| Crystal | Space group | Case | Theory | Remark | Result | measured |
|---|---|---|---|---|---|---|
| Lu2O2Te | P-3m1 | - | r²SCAN, with faces that a learned potential relaxed and DFT didn't | - | formation energy of a 5 nm nanoparticle from MLIP-relaxed slabs (no DFT relaxation) -2.967 eV atom⁻¹ | - |
| BiPO4 | I41/amd | - | DD-r²SCANH with spin-orbit coupling | - | theoretical energy gap 5.98 eV | BiPO4 (P21/c): optical gap = 3.8 eV (from a Tauc plot for an indirect gap, at an unstated temperature, by diffuse reflectance, on a powder) |
| WSe2 incorporating 20% MoSe2 and 10^20.65 niobium atoms per cm³, grown at 1100 °C with anion share 0.75 under a hydrogen pressure of 10^−4 bar and subsequently heat-treated at 550 °C | - | - | HSE06 defect energies in mass action | in holes, at the solubility limit | base-10 logarithm of the doping limit per cm³ 21.01 | - |
| InNi2MgY4 | Amm2 | - | DFT-r2SCAN | - | average volume per atom 24.0 Å^3/atom | - |
| ZrHfCa2Sb2 | P-4m2 | - | DFT-r2SCAN | - | magnetic moment per atom 0.00 μB/atom | - |
| HfNI | P4/nmm | (001) surface | r²SCAN+D4 | - | ionization energy 6.01 eV | - |
| TlBF4 | Pnma | - | r²SCAN+rVV10 | - | mass per unit volume 5.47 g/cm³; E_hull (compound itself excluded from the hull) -154 meV atom⁻¹; cohesive energy Ec 4.88 eV atom⁻¹ | - |
| SiC (polytype 4H, dopant Ga, dopant concentration 10^17/cm³, growth temp. 1425 °C, anion share 0.8) | - | - | HSE06 defect energies in mass action | in holes, at the solubility limit | base-10 logarithm of the doping limit per cm³ 16.18 | - |